* N$_2$Nb$_2$TiZr (space group #6), on the lattice of ZrTiMo2N2: r²SCAN ⟨d$_{NN}$⟩ 2.110 Å, average nearest-neighbor distance at the 3-coordinate Nb site 2.144 Å
* Mg$_4$N$_6$NbTa (space group #8), at 5 GPa: r²SCAN d$_{max}$ from Nb to its first coordination shell 2.156 Å, (V − V$_0$)/V$_0$ -9.813 %
* Ag4S3O3 (space group P1), +2% biaxial strain in the (100) plane, other dimensions held: r²SCAN wavenumber of the lowest-lying optical phonon at the Brillouin zone centre (negative if imaginary) 79.00 cm^-1
* Cd$_2$MgS$_2$Se (space group #119): GGA-PBEsol formation energy per atom -0.9 eV atom⁻¹
* Fe4Ga3Ge (space group P4/mmm): SevenNet-l3i5 (machine-learned potential) Voigt–Reuss–Hill shear modulus 58.41 GPa, Young's modulus (Voigt–Reuss–Hill average) 152.7 GPa, C$_{11}$ 182.8 GPa, C$_{12}$ 113.3 GPa, C$_{13}$ 114.0 GPa, C$_{33}$ 149.8 GPa
* Lu2Si2O7 (space group C2/m), at 16 GPa: PET-OMat-S (machine-learned potential) mean atomic volume 11 Å³ per atom [experiment: Lu2Si2O7 (C2/m) at ambient pressure: volume 12.51 Å³/atom (293 K, diffraction)]
* In5PSb4 (space group R3m): GGA-PBEsol calculated bandgap energy 0.0 eV
* O$_6$PbRuSc$_2$ (space group #146), +1% biaxial strain in the (0001) plane: GGA-PBEsol mean atomic volume 13 Å³ per atom